Computed values

compound & space group & case & theory & remark & result & experiment \\
\hline
Nb3MoRu2 & P4/mmm & +0.75% uniaxial strain along [001] & revTPSS & doubtful: the k-mesh, or the interpolation on it, may be too coarse & electronic density of states near the Fermi level (within about 0.2 eV) 0.770 states/eV per atom & - \\
Co4NiAl3 & P4mm & - & r2SCAN & doubtful: it includes the strain energy of another functional's geometry & heat of formation -0.27 eV/atom & - \\
Ba3Mg2Cu2As4 & P-3m1 & - & PBEsol & - & volume 25.1 A^3/atom & - \\
tetragonal Cr-Co-Ni compound CrCo$_{2}$Ni$_{9}$ & No. 123 & - & MEAM (force field) & - & K$_{0}$ 193 GPa & - \\
orthorhombic Mn-Fe-Pt-Ni compound MnFePtNi$_{5}$ & No. 38 & [100] axis strained by +3%, remaining dimensions unchanged & r2SCAN & - & electronic density of states near the Fermi level (within about 0.2 eV) 0.458 states/eV per atom; spin polarization near the Fermi level -37.91 %; maximum local spin moment 3.732 Bohr magnetons & - \\
tetragonal V$_{3}$MoC$_{4}$ (vanadium molybdenum carbide) & No. 123 & - & MACE-MPA-0 (machine-learned potential) & - & elastic constant C$_{44}$ 134.4 GPa; Poisson's ratio (Voigt–Reuss–Hill average) 0.271; polycrystalline longitudinal sound velocity 9.302 km s⁻¹; v$_{t}$ (polycrystal) 5.214 km s⁻¹; Debye temperature from elastic constants 818.2 K & - \\
rhombohedral Nb-Co compound NbCo & No. 166 & - & r2SCAN & - & ρ 8.492 g cm⁻³; average nearest-neighbor distance 2.758 Å; lattice parameter a 2.758 Å; unit-cell edge length c 13.53 Å; minimum Co–neighbor distance d$_{min}$ 2.758 Å & - \\
tetragonal Y-Pd-Al compound YPd$_{5}$Al$_{2}$ & No. 139 & - & r2SCAN & - & lattice parameter a 4.113 Å; unit-cell edge length c 14.88 Å; ρ 8.906 g cm⁻³; average nearest-neighbor distance 2.644 Å & a = 4.121, c = 14.822 Å (tetragonal ZrNi2Al5-type, powder, X-ray diffraction) \\
ZrMo2S8 & P-3m1 & - & rev-vdW-DF2 & - & volume 24.9 A^3/atom & - \\
trigonal Cu$_{2}$GaScO$_{4}$ (copper gallium scandium oxide) & No. 164 & - & SevenNet-l3i5 (machine-learned potential) & without LO-TO splitting & highest-frequency Γ mode without LO–TO splitting 730 1/cm & - \\
WMo$_{2}$S$_{6}$ (tungsten molybdenum sulfide) & - & two-dimensional crystal, in-plane strain: +1.5%, biaxial & GW (G0W0 from r2SCAN) & - & theoretical bandgap 2.32 eV & - \\
monoclinic AsNO & No. 9 & - & HSE06 & - & theoretical bandgap 4.22 eV & - \\